Calculated properties

Task: estimate the GGA-PBE result for CaZn2 [Imma, orthorhombic].
Answer: volume 21.3 Å³ per atom

Measurements on Bi3ClO4 (C2/c) find a volume of 18.66 Å³/atom (293 K, diffraction).
Task: estimate the r2SCAN0 result for Bi3ClO4 [C2/c, monoclinic].
Answer: volume 18.9 Å³ per atom

Experimentally, Cr2O8Sr3 (R-3m) has a volume of 13.89 Å³/atom (diffraction).
Task: estimate the GGA-PBEsol result for Cr2O8Sr3 [R-3m, rhombohedral].
Answer: volume 13.6 Å³ per atom

Measurements on BMn (Pnma) find a volume of 8.58 Å³/atom (diffraction).
Q: What does PBE0 give for FeB-type BMn?
A: The volume is 9.2 Å³ per atom.

Experiment gives B6Si (Pm-3m) a volume of 10.06 Å³/atom (diffraction).
Q: What does r2SCAN+rVV10 give for B6Si [Pm-3m, cubic]?
A: The volume is 10.0 Å³ per atom.

When MnMoO4 (C2/m) is measured, the volume is 14.23 Å³/atom (diffraction).
Task: estimate the RPBE result for wolframite-type MnMoO4.
Answer: volume 11.9 Å³ per atom

When Nb3Pb (Pm-3n) is measured, the volume is 18.30 Å³/atom (diffraction).
Task: estimate the GGA-PBEsol result for A15 Nb3Pb.
Answer: volume 18.7 Å³ per atom

Experimentally, IrSe2 (Pnma) has a volume of 19.35 Å³/atom (diffraction).
Task: estimate the HSE result for IrSe2 [Pnma, orthorhombic].
Answer: volume 19.5 Å³ per atom

In experiments on LaRu2 (Fd-3m), the volume is 19.10 Å³/atom (diffraction).
Q: What does PBE0 give for C15 LaRu2 [Fd-3m, cubic]?
A: The volume is 18.6 Å³ per atom.

Measurements on Cl3Re (R-3m) find a volume of 26.13 Å³/atom (diffraction).
Q: What does GGA-PBE give for Cl3Re [R-3m, rhombohedral] (remark: it relaxed far from the starting structure)?
A: The volume is 32.0 Å³ per atom.

Experimentally, Pd3Y (Pm-3m) has a volume of 16.89 Å³/atom (diffraction).
Q: What does r2SCAN+D3 give for L12 Pd3Y [Pm-3m, cubic]?
A: The volume is 16.8 Å³ per atom.

In experiments on AgAlS2 (I-42d), the volume is 20.80 Å³/atom (diffraction).
Q: What does RPBE give for chalcopyrite AgAlS2 [I-42d]?
A: The volume is 22.5 Å³ per atom.